DFT results

According to MACE-MPA-0+D3(BJ) (machine-learned potential), Ga₂AlN₃ (P3m1, trigonal) (under biaxial strain of +1% in the (0001) plane) has an average volume per atom of 11 Å3/atom.

At the HSE06@PBE level, Li₃As (P6₃/mmc, hexagonal) (cell parameters taken from Li₃P) shows a theoretical energy gap of 1.0 eV.

According to PBEsol, antifluorite Li2S (Fm-3m) has an isotropic Poisson ratio (VRH) of 0.185, a speed of sound (longitudinal, polycrystalline) of 7.178 km s⁻¹, a speed of sound (shear waves, polycrystal) of 4.464 km s⁻¹ and an elastic Debye temperature θD of 593.0 K.

At the PET-OMAD-S (machine-learned potential) level, Hf₃TiNi₄Sn₄ (P-43m, cubic) shows a K0 of 122 GPa.

According to optB88-vdW, Mo₃ZrN₄ (P-6m2, hexagonal) has a theoretical energy gap of 0.0 eV.

According to PBEsol, InCu₂Sb (P-6m2, hexagonal) has a unit-cell edge length a of 4.116 Å, a cell length c of 4.990 Å, a ρ of 8.250 g/cm^3 and an average nearest-neighbor distance of 2.579 Å.

At the PBEsol level, ordered Ga₀.₅Al₀.₅N (R-3m, rhombohedral) shows a theoretical minimum direct band gap of 2.747 eV.

In the lab, Mg2Si (Fm-3m) shows a shear modulus of 47.6 GPa (single crystal, isotropic average of measured single-crystal elastic constants), a Young's modulus of 117 GPa, a C11 of 121 GPa, a C12 of 22 GPa (300 K), a C44 of 46 GPa and a Poisson's ratio of 0.18. According to PBEsol, Mg₂Si (Fm-3m, cubic) has a polycrystalline shear modulus in the Voigt-Reuss-Hill approximation of 46.69 GPa, an E_VRH of 109.7 GPa, a c11 of 119.2 GPa, a c12 of 24.65 GPa, a c44 of 46.32 GPa and an isotropic Poisson ratio (VRH) of 0.174.

According to WC, LiF (under uniaxial strain of +0.5% in the [001] direction) (remark: doubtful) has a direction-averaged hole mass mh (harmonic mean) of 2.324 mₑ.

According to PBEsol, HfZr₂TiN₄ (P4/mmm, tetragonal) has a K0 of 277 GPa.

Experimentally, TaAs (I41md) has a resistivity of 35 μΩ cm (single crystal, 300 K). At the PBEsol level, TaAs (P-6m2, hexagonal) (remark: doubtful) shows a resistivity ρ at 300 K of 21 μΩ cm.

At the PET-OMat-S (machine-learned potential) level, AlB2-type MgB2 (P6/mmm) (-1% uniaxial strain along [11-20]) shows an E_strain of 1.311 meV per atom and a σ_uniaxial (tensile > 0) of -4.273 GPa.

According to r2SCAN, TaNbC2 (P4/mmm) has an average volume per atom of 11 Å3/atom.

According to RPBE+SOC, InAl (Fd-3m) has a N(E) within ~0.2 eV of EF of 0.474 states/eV per atom.

At the SevenNet-l3i5 (machine-learned potential) level, W₃Re₂ (R-3m, rhombohedral) shows a K0 of 339 GPa.

In the lab, GaAs (F-43m) shows a thermal conductivity of 0.46 W/(cm K) (300 K). At the PET-OMat-S (machine-learned potential) level, GaAs shows an average lattice thermal conductivity at 300 K of 31.44 W/mK and a directionally averaged lattice thermal conductivity at 300 K without isotope scattering of 32.06 W/mK.

At the PBEsol level, PbTiS3 (P4mm) shows an average volume per atom of 23 Å3/atom.

At the LDA level, breithauptite (NiSb) (P63/mmc) (at 5 GPa) shows a theoretical energy gap of 0.0 eV.

When GaP (F-43m) is measured, the bulk modulus is 90 GPa (zincblende, 300 K). At the LDA level, GaP shows a K0 of 91 GPa.

At the PBEsol level, ZrW₃N₄ (Pm-3m, cubic) shows an average volume per atom of 10 Å3/atom.

At the PBEsol level, ordered Sc₀.₅Ga₀.₅N (P3m1, trigonal) (under biaxial strain of -1% in the (0001) plane) shows an average volume per atom of 13 Å3/atom.

Experiment gives Mo (bcc, Im-3m) at ambient pressure a = 3.147 Å (293 K). Experiment gives Mo (cubic, Im-3m) at ambient pressure a density of 10.2 g/cm³. At the PBEsol level, Mo (at p = 2.5 GPa) shows a unit-cell edge length a of 3.120 Å, a ρ of 10.49 g/cm^3, an average nearest-neighbor distance of 2.702 Å, a minimum first-shell distance around Mo of 2.702 Å, a longest Mo–neighbour distance in the first coordination sphere of 2.702 Å and a change in cell volume of -0.868 %.

At the PBEsol level, Al₃N₂P (P3m1, trigonal) (remark: without LO-TO splitting) shows a highest Γ-point phonon frequency of 691 cm-1.

When unstrained SiC (F-43m) is measured, the volume is 10.35 Å³/atom (diffraction). According to PET-OMat-S (machine-learned potential), 3C-SiC (F-43m, cubic) (under biaxial strain of +1.5% in the (110) plane) has an average volume per atom of 11 Å3/atom.

As measured, CdGeP2 (I-42d) has a band gap of 1.8 eV (chalcopyrite, 298 K). At the PBEsol level, chalcopyrite CdGeP₂ (I-42d, tetragonal) shows a theoretical minimum direct band gap of 0.825 eV.

In the lab, unstrained AlAs (F-43m) shows a smallest direct gap of 3.13 eV (Gamma-Gamma). According to GW (G0W0@PBE), AlAs ([110] axis strained by +3%, remaining dimensions unchanged) has a theoretical minimum direct band gap of 2.337 eV.

According to PBE, NaTaN2 (R-3m) has a theoretical minimum direct band gap of 1.875 eV.

At the MACE-MPA-0 (machine-learned potential) level, rock-salt ScAs (under biaxial strain of -2.4% in the (001) plane) shows an E_strain of 17.02 meV per atom and a mean in-plane stress σ∥ (positive = tensile) of -5.902 GPa.

According to LDA, defect chalcopyrite ZnGa₂S₄ (cell parameters taken from CdGa₂S₄) has a direction-averaged hole mass mh (harmonic mean) of 0.468 mₑ.

When SrCl2 (fluorite, Fm-3m) is measured, the Debye temperature is 238.4 K (300 K, from elastic constants, Hill average from single-crystal constants). At the PBEsol level, SrCl₂ (Pnnm, orthorhombic) shows an elastic Debye temperature θD of 166.2 K.

According to PET-OMat-S (machine-learned potential), Ta3Ru2Al (P4/mmm) has a lowest Γ-point phonon frequency excluding acoustic modes (imaginary reported as negative) of 75.75 cm-1.

At the r2SCAN level, Pb2HgTe3 (P-3m1) shows a ρ of 8.448 g/cm^3, an average nearest-neighbor distance of 3.176 Å, a unit-cell edge length a of 4.541 Å, a cell length c of 10.98 Å and an avg. NN distance at the Hg site (6 neighbors) of 3.107 Å.